At the MACE-MPA-0 (machine-learned potential) level, Ga4SbAs3 [P-43m] shows a mean atomic volume of 25.1 Å³ per atom.

According to SevenNet-l3i5 (machine-learned potential), cubic perovskite BTO has a mean atomic volume of 13.1 Å³ per atom. In experiments on it, the volume is 12.89 Å³/atom (diffraction).

At the GGA-PBE level, YPbPS [P4/mmm] shows a mean atomic volume of 24.6 Å³ per atom.

According to GGA-PBEsol, BaSeS3 [P21/m] has a mean atomic volume of 25.9 Å³ per atom.